Within PET-OMat-S (machine-learned potential), AlB2Mn2 MAB phase (-2% uniaxial strain along [100]) is found to have a volume of 9.0 A^3/atom. When unstrained AlB2Mn2 (Cmmm) is measured, the volume is 9.35 Å³/atom (diffraction).
BNi4P (P4/mmm) was studied in DFT (PBEsol), where its volume equals 10.4 A^3/atom.
Within DFT (PBEsol), In4Ga2P3As3 (P3m1) is found to have a volume of 24.9 A^3/atom.
C5Si2TiV2 (P3m1) was studied in hybrid DFT (HSE06), where its volume equals 11.1 A^3/atom.
GaMgRu (Pmmm) was studied in DFT-LDA, where its volume equals 17.4 A^3/atom.
Within MS-B86bl, TiMoSiC3 (P3m1) is found to have a volume of 12.2 A^3/atom.
AlGaPd (F-43m) was studied in DFT (r2SCAN), where its volume equals 17.1 A^3/atom.
Within Stillinger-Weber (force field), Hg7Se3Te4 (R3m) is found to have a volume of 31.2 A^3/atom.
Mg2SSe2Zn (Imm2) was studied in HISS+SOC, where its volume equals 23.8 A^3/atom.
PdTaZn2 (P4/mmm) was studied in OFR2, where its volume equals 14.6 A^3/atom.
Within HSE12s+SOC, BaInPtZn (R3m) is found to have a volume of 26.9 A^3/atom.
Within r²SCAN+D3(BJ)-ATM, CaMg2O4Zn (Pmm2) is found to have a volume of 10.5 A^3/atom.
Cl2H4MgO2 (C2/m) was studied in DFT (PBEsol), where its volume equals 12.6 A^3/atom. Measurements on it find a volume of 12.65 Å³/atom (298 K, diffraction).
Within HSEsol, TaNbCu3Al3 (P4mm) (+1.5% biaxial strain in the (001) plane) is found to have a volume of 14.7 A^3/atom.
CsNdS2 (P63/mmc) was studied in CHGNet 0.3.0 (machine-learned potential), where its volume equals 31.8 A^3/atom.
Within PBEsol+D3(BJ), Al2Ba2CdO6 (C2/m) is found to have a volume of 15.0 A^3/atom.
Within DFT (PBEsol), Cu2ScSi2 (I4/mmm) is found to have a volume of 14.2 A^3/atom.
SnGe (F-43m) (-1.5% biaxial strain in the (110) plane) was studied in mBEEF, where its volume equals 28.1 A^3/atom.
Within PET-OMat-S (machine-learned potential), HgSSeZn (P6_3mc) is found to have a volume of 25.2 A^3/atom.
Within r²SCAN+D3(BJ)-ATM, AgAl2NaS2Te2 (C2) is found to have a volume of 25.8 A^3/atom.
chalcopyrite BCuSe2 (I-42d) (-3% biaxial strain in the (100) plane) was studied in DFT (PBEsol), where its volume equals 16.0 A^3/atom.
Br6KSn2Tl (R3) was studied in DFT (PBEsol), where its volume equals 36.1 A^3/atom.
Within DFT (PBEsol), InPS3Se (P1) is found to have a volume of 24.8 A^3/atom.
Within DFT-LDA, CsIn2 (Imma) is found to have a volume of 33.4 A^3/atom.
Within DFT (r2SCAN), N4YZr3 (Pm-3m) is found to have a volume of 12.6 A^3/atom.
Within PBEsol+D3, KTlS (P3m1) is found to have a volume of 30.7 A^3/atom.
MoReS3Te (P3m1) (at 3 GPa) was studied in HSE06+D3(BJ), where its volume equals 17.0 A^3/atom.
Cd3MgSe4 (Pmm2) was studied in DFT (r2SCAN), where its volume equals 28.2 A^3/atom.
Within DFT (r2SCAN), Ba2Bi2O2Te3 (C2/m) is found to have a volume of 30.8 A^3/atom.
Within PET-OMAD-S (machine-learned potential), La2AuCuGe2 (P3m1) is found to have a volume of 22.1 A^3/atom.
Within hybrid DFT (HSE06), CV (Cmcm) (remark: doubtful: it relaxed to a cell whose proportions differ from the given one's by over 8%) is found to have a volume of 8.3 A^3/atom. Measurements on CV (Fm-3m) find a volume of 9.14 Å³/atom (diffraction).
Within MACE-MPA-0 (machine-learned potential), Na2O6SnTe (R3) (+2% uniaxial strain along [0001]) is found to have a volume of 13.9 A^3/atom. When unstrained Na2O6SnTe (P21/c) is measured, the volume is 11.35 Å³/atom (diffraction).